PBEsol predicts that 2H-SiC (P6_3mc, hexagonal) (-1.5% [0001] uniaxial strain) has a hole conductivity effective mass (directional harmonic mean) of 0.624 m_e, an energy relative to the unstrained structure of 3.982 meV atom⁻¹ and a uniaxial tensile stress (negative in compression) of -8.182 GPa. Measurements on unstrained SiC (α, hexagonal, P63mc) find a hole mass of 1 m_e.
HSE06@PBE predicts that hexagonal Ga2SeS (P-6m2, hexagonal) (P-6m2 ordering, 0% unlike pairs) has a computed E_gap of 1.87 eV.
PBE gives Sn2BiTaO6 (Fm-3m) a cell volume per atom of 15.7 Å^3/atom.
rev-vdW-DF2 predicts that trigonal Ga3B3N5P (P3m1, trigonal) (at the lattice parameters of Al3B3N5P) has an electronic density of states near the Fermi level (within about 0.4 eV) of 0.137 states/eV per atom.
PBE gives orthorhombic Co3Ag (Pmmm, orthorhombic) (ε_biax = +3% in the (001) plane) a magnetic moment per atom of 1.27 Bohr magnetons per atom.
GW (G₀W₀@PBE) predicts that stishovite (SiO2) has a computed minimum direct band gap of 7.501 eV. In the lab, it shows an optical gap of 8.75 eV (single crystal, 290 K, optical absorption threshold).
PBE gives cubic Cu2AuBi (F-43m, cubic) a formation energy from the elements of 0.27 eV/atom.
MACE-MPA-0 (machine-learned potential) gives hexagonal WSTe (P-6m2, hexagonal) (remark: doubtful: it includes the strain energy of another functional's geometry) a formation energy from the elements of -0.35 eV/atom.
PET-OMat-S (machine-learned potential) gives monoclinic Mg2AlVO6 (Cc, monoclinic) a compression modulus of 104 GPa.
LDA gives Ba2TiPbO6 (Fm-3m) an electron effective mass of 0.36 m_e.
PBEsol gives GeSi7 (P-43m) (-0.75% biaxial strain in the (001) plane) a computed E_gap of 0.23 eV.
MACE-MPA-0 (machine-learned potential) gives tetragonal Ba2NiCl4I2 (I4/mmm, tetragonal) a cell volume per atom of 35.3 Å^3/atom.
PBEsol predicts that tetragonal InGa4As2Sb3 (I-4m2, tetragonal) (ε_biax = +2.4% in the (001) plane) has a lattice parameter a of 4.368 Å, a c-axis lattice parameter of 29.27 Å, a density of 5.407 g/cm3, an average nearest-neighbour interatomic distance of 2.598 Å, a minimum distance from Ga to its nearest neighbors of 2.543 Å and a maximum first-shell bond length around gallium of 2.649 Å.
PBEsol predicts that orthorhombic HfZr3Se8 (Cmmm, orthorhombic) has a density of 6.554 g/cm3, an average nearest-neighbour interatomic distance of 2.803 Å, a lattice parameter a of 9.183 Å, a b-axis lattice constant of 13.04 Å, a c-axis lattice parameter of 4.588 Å and an average of the 4 shortest interatomic distances from the Se site of 2.815 Å.
PBEsol gives Y2CdS4 thiospinel (1.5 GPa) a lowest zone-centre optic mode frequency (negative when imaginary) of 48.80 cm⁻¹ and a signed birefringence (nε − nω) of 0.000.
PBEsol predicts that MgCdSe2 (P3m1) has a cell volume per atom of 27.2 Å^3/atom.
LDA predicts that trigonal Ga3AlIn2N6 (P31m, trigonal) has a hole conductivity effective mass (directional harmonic mean) of 0.395 m_e.
r2SCAN predicts that rhombohedral PbZnSeTe (R3m, rhombohedral) has a lowest zone-centre optic mode frequency (negative when imaginary) of 24.13 cm⁻¹.
PBE predicts that wurtzite MgTe (P63mc) (+2.4% biaxial strain in the (11-20) plane) has a lattice parameter a of 4.666 Å, a c-axis lattice parameter of 7.679 Å, a density of 3.566 g/cm3, an average nearest-neighbour interatomic distance of 2.832 Å, a minimum distance from Te to its nearest neighbors of 2.832 Å and a maximum first-shell bond length around tellurium of 2.861 Å. As measured, unstrained MgTe (wurtzite, P63mc) has a = 4.54, c = 7.39 Å (298 K) and a density of 3.85 g/cm³.
PET-OMAD-S (machine-learned potential) gives GeRuSe4 (Cmmm) (at 2 GPa) a cell volume per atom of 21.1 Å^3/atom.
HSE06 gives orthorhombic Bi2S3 (Pnma, orthorhombic) (-2% [010] uniaxial strain) a computed minimum direct band gap of 1.927 eV. As measured, Bi2S3 (Pnma) has a smallest direct gap of 1.7 eV (electrodeposited film).
PBE gives orthorhombic Fe3Co2Ni (Cmmm, orthorhombic) (ε_biax = +1% in the (001) plane) a cell volume per atom of 11.5 Å^3/atom.
PBE gives an atomically thin sheet of GeSb2STe3 (in-plane uniaxial ε = -3%, ⊥ shortest lattice translation) an electron effective mass of 0.27 m_e.
MACE-MPA-0 (machine-learned potential) gives monoclinic Pt4Pd (C2/m, monoclinic) (ε_biax = +0.5% in the (001) plane) a cell volume per atom of 15.7 Å^3/atom.